When Ta$_{2}$NbCo$_{9}$ (P$\bar{3}$m1, no. 164) (5 GPa) is calculated with PBEsol, the volume is 11.3 Å3/atom.
We ran PBEsol on alpha-LiBi (4 GPa) and found that its volume is 21.1 Å3/atom.
We ran RPBE on beta-copper(I) chloride and found that its volume is 21.5 Å3/atom. In the lab, it shows a volume of 21.25 Å³/atom (diffraction).
We ran HSE06@PBE on Ga$_{2}$AlP$_{3}$ (I$\bar{4}$m2, no. 119) and found that its calculated direct gap E$_{g}$,dir is 2.502 eV.
When Li$_{4}$NH (lithium nitride hydride) (I4$_{1}$/a, no. 88) is calculated with PBE+D3, the calculated direct gap E$_{g}$,dir is 2.248 eV.
When B2 MnPd (Pm-3m) is calculated with BLYP (remark: not the ground state; doubtful), the mean Fermi velocity ⟨v$_{F}$⟩ is 5.018 10⁵ m/s.
When B$_{4}$Ge (R$\bar{3}$m, no. 166) is calculated with MACE-MPA-0 (machine-learned potential), the single-crystal elastic constant C44 is 42.43 GPa, the ν$_{VRH}$ is 0.321, the polycrystalline longitudinal sound velocity is 7.981 km s⁻¹, the polycrystalline shear wave velocity is 4.098 km s⁻¹ and the Debye temperature Θ$_{D}$ from the average sound velocity is 643.6 K.
When K$_{2}$MnS$_{2}$ (Ibam, no. 72) is calculated with PBEsol (remark: not the ground state), the largest atomic spin magnetic moment is 4.451 μB. Experimentally, K2MnS2 (Ibam) has an ordered moment of 2.279 μB (orthorhombic K2MnS2 type, single crystal, for Mn, 4 K, single-crystal neutron diffraction).
We ran rev-vdW-DF2 on VSn$_{2}$S$_{6}$ (P$\bar{3}$m1, no. 164) (uniaxially strained by +1.5% along [0001]) and found that its electronic density of states near the Fermi level (within about 0.2 eV) is 0.312 states/eV per atom, its spin polarisation near the Fermi level is 87.09 %, its largest atomic spin magnetic moment is 1.133 μB, its energy relative to the unstrained structure is 0.168 meV per atom and its uniaxial stress (+ tensile, − compressive) is 0.398 GPa.
When a two-dimensional (2D) nanosheet of GeBi$_{2}$Te$_{4}$ (uniaxially strained in-plane by -1.6%, normal to a shortest lattice vector) is calculated with PBE, the calculated direct gap E$_{g}$,dir is 1.102 eV.
We ran r2SCAN on InGaTe2 (R-3m) (remark: doubtful: it includes the strain energy of another functional's geometry) and found that its formation energy is -0.30 eV/atom.
When GeBiSbS4 (I-4m2) (on the lattice of GeBiSbSe4) is calculated with mBJ, the calculated band-gap energy is 0.00 eV.
We ran LDA on In2Ga3AlN6 (Cm) (-3% biaxial strain in the (001) plane) and found that its directional harmonic mean hole mass ⟨1/m$_{h}$*⟩⁻¹ is 0.372 m₀.
We ran rev-vdW-DF2 on TaZrSe$_{2}$ (P$\bar{6}$m2, no. 187) and found that its volume is 21.7 Å3/atom.
We ran vdW-DF-cx on alpha-Si3N4 (P31c) and found that its calculated band-gap energy is 4.57 eV. As measured, it has an optical gap of 5.6 eV (powder, diffuse reflectance edge).
When SiAsCl (Ima2) (at 1 GPa) is calculated with HSE06@PBE, the calculated band-gap energy is 1.53 eV.
We ran PW91 on zinc-blende ZnS (F-43m) (+1% uniaxial strain along [111]) and found that its volume is 20.6 Å3/atom. In experiments on unstrained ZnS (F-43m), the volume is 19.09 Å³/atom (diffraction).
We ran PBE on CoNi$_{2}$TeO$_{6}$ (R3, no. 146) and found that its largest atomic spin magnetic moment is 2.548 μB.
We ran PBEsol on Rh2O3(II)-type gallium oxide (remark: doubtful) and found that its directional harmonic mean hole mass ⟨1/m$_{h}$*⟩⁻¹ is 2.132 m₀.
When GaSb$_{3}$Se$_{2}$Te$_{4}$ (Cm, no. 8) is calculated with PBE+D3(BJ), the calculated band-gap energy is 0.00 eV.
When SnZn$_{2}$SeTe$_{2}$ (P$\bar{3}$m1, no. 164) is calculated with PBEsol, the volume is 23.4 Å3/atom.
We ran PBE on SnGe$_{4}$Si (Imm2, no. 44) and found that its volume is 25.4 Å3/atom.
When TiMoPt$_{2}$Ni$_{2}$ (C2/m, no. 12) ((001) plane strained biaxially by +2%, remaining dimensions unchanged) is calculated with PBE, the mean nearest-neighbour distance is 2.661 Å, the distance from titanium to the closest atom in its first coordination shell is 2.736 Å and the largest Ti–ligand distance in the first coordination shell is 2.837 Å.
When CdZn$_{2}$Ga$_{2}$O$_{6}$ (R3m, no. 160) is calculated with r2SCAN (remark: doubtful: it includes the strain energy of another functional's geometry), the formation energy is -1.71 eV/atom.
We ran PBEsol on TaNb2WO8 (Cmm2) and found that its volume is 11.5 Å3/atom.
When ordered Si$_{1.5}$Sn$_{0.5}$C (P3m1, no. 156) is calculated with rev-vdW-DF2, the a is 3.080 Å, the c is 11.13 Å, the ρ is 4.122 g/cm3, the mean nearest-neighbour distance is 2.029 Å, the distance from carbon to the closest atom in its first coordination shell is 1.887 Å and the largest C–ligand distance in the first coordination shell is 1.900 Å.
When FePt2Ni (P4/mmm) is calculated with LDA, the electronic density of states near the Fermi level (within about 0.2 eV) is 0.968 states/eV per atom, the mean Fermi velocity ⟨v$_{F}$⟩ is 3.227 10⁵ m/s, the spin polarisation near the Fermi level is -52.81 % and the largest atomic spin magnetic moment is 2.970 μB.
We ran PBE on La2TiGaO6 (P4/mmm) and found that its density of states at the Fermi level is 0.300 states/eV per atom and its largest atomic spin magnetic moment is 0.547 μB.
When ScAlAs$_{2}$ (P3m1, no. 156) is calculated with PBE, the total (electronic + ionic) dielectric constant is 13.3.
When W$_{2}$SeO$_{9}$ (P4/mmm, no. 123) is calculated with PW91 (remark: doubtful), the electronic density of states near the Fermi level (within about 0.4 eV) is 0.311 states/eV per atom.
We ran PET-OMat-S (machine-learned potential) on WVCN (P2/m, no. 10) and found that its lowest optical-branch frequency at the BZ center (negative for an imaginary mode) is 152.3 cm⁻¹.
We ran PBE on MgMnZnN$_{3}$ (Cc, no. 9) (+2.4% biaxial strain parallel to (100)) and found that its net magnetization is 0.33 μB/atom.